Nb2Ta2C3 (No. 12) was studied in PET-MAD-S 1.6 (machine-learned potential), where its shear modulus (VRH average) equals 123.4 GPa, its Young's modulus E in the Hill approximation equals 312.8 GPa, its isotropic Poisson ratio (VRH) equals 0.267, its longitudinal wave speed cL in a polycrystal equals 5.928 km/s, its polycrystalline shear wave velocity equals 3.341 km/s and its elastic Debye temperature θD equals 476.5 K.
Within LDA, FeCo3Mn4 (No. 123) is found to have a min. optical phonon freq. at Γ (imag. as negative) of 124.1 1/cm.
Within r2SCAN, BaRhCoSn2 (P4/nmm) is found to have a reflectance at 589 nm of 52.06 %, a refractive index n (λ = 589 nm) of 2.489, an extinction coefficient at 589 nm of 2.931, a refractive index n (λ = 193 nm) of 1.617 and an extinction coefficient at 193 nm of 1.843.
Mg2HgS3 (No. 156) was studied in vdW-DF, where its mean atomic volume equals 25.2 Å³/atom.
Within TM, AlW2Nb (No. 123) (P4/mmm order with 33% unlike pairs) is found to have a density of states within about 0.4 eV of the Fermi energy of 0.702 states/eV per atom.
Within r2SCAN, Al3Ta2 (No. 63) (at 5 GPa) is found to have a longest Ta–neighbour distance in the first coordination sphere of 3.040 Å and a relative volume variation of -2.946 %.
AlMn4W (No. 216) was studied in HSE03, where its density of states within about 0.2 eV of the Fermi energy equals 0.450 states/eV per atom and its electron spin polarization in an energy window around EF equals -57.76 %.
AuNa2K3O2Te (No. 115) was studied in SevenNet-0 (machine-learned potential), where its shear modulus (VRH average) equals 11.59 GPa, its Young's modulus E in the Hill approximation equals 29.94 GPa, its elastic constant C11 equals 40.03 GPa, its elastic constant C12 equals 14.13 GPa, its elastic constant C13 equals 10.93 GPa and its elastic constant C33 equals 68.02 GPa.
Within PET-OMat-S (machine-learned potential), In4CuSb4S (No. 160) is found to have a mean atomic volume of 32.5 Å³/atom.
Within SevenNet-l3i5 (machine-learned potential), In2MoTi3 (No. 65) (remark: doubtful: it relaxed to a cell whose proportions differ from the given one's by over 8%) is found to have a min. optical phonon freq. at Γ (imag. as negative) of -34.74 1/cm.
Within PBEsol, Bi2PbGa (No. 225) (on the lattice of GaSnBi2) (remark: doubtful) is found to have a density of states within about 0.2 eV of the Fermi energy of 0.632 states/eV per atom and a mean Fermi velocity ⟨vF⟩ of 9.568 10⁵ m/s.
Within WC, Fe2Si (P-62m) is found to have a density of states within about 0.2 eV of the Fermi energy of 0.680 states/eV per atom, an electron spin polarization in an energy window around EF of -51.97 % and a maximum site-projected spin moment of 2.131 μ_B.
In4TlI5 (No. 166) was studied in LAK (remark: doubtful: it includes the strain energy of another functional's geometry), where its heat of formation equals -0.84 eV/atom.
GaCuZn2Se4 (No. 38) was studied in r2SCAN+rVV10 (remark: doubtful: it includes the strain energy of another functional's geometry), where its E − E(I-42m ordering) equals 46.05 meV atom⁻¹.
Cu2Au2O3 (No. 141) was studied in PBEsol+U (remark: doubtful), where its magnetic moment equals 0.29 μB/atom.
Re3TiS4Se4 (No. 156) was studied in optB88-vdW (remark: doubtful: it includes the strain energy of another functional's geometry), where its heat of formation equals -0.47 eV/atom.
IrMnHfGe (No. 216) was studied in r2SCAN, where its bulk modulus B equals 221 GPa.
ReOF4 (C2/c) was studied in rVV10, where its calculated band gap equals 0.96 eV.
Within rVV10, InPt2 (No. 194) (at 15 GPa) is found to have a calculated band gap of 0.00 eV.
Ni2Te3 (No. 148) was studied in MACE-MPA-0 (machine-learned potential), where its elastic constant C44 equals 26.52 GPa, its isotropic Poisson ratio (VRH) equals 0.301, its longitudinal wave speed cL in a polycrystal equals 3.619 km/s, its polycrystalline shear wave velocity equals 1.930 km/s and its elastic Debye temperature θD equals 230.4 K.
C16H8F6O6S2 (No. 2) (at 1 GPa) was studied in r2SCAN+rVV10 (remark: doubtful), where its average electron effective mass equals 2.82 m0.
Within PBEsol, RuNiF6 (No. 149) (-2% uniaxial strain along [1-100]) is found to have a mean atomic volume of 11.3 Å³/atom.
When Fe (Im-3m) is measured, the volume is 11.64 Å³/atom (10 K, diffraction). Within PET-OMat-S (machine-learned potential), epsilon-elemental iron is found to have a mean atomic volume of 10.2 Å³/atom.
Within PBEsol, Cu2BeSiTeSe3 (No. 1) is found to have a mean atomic volume of 20.6 Å³/atom.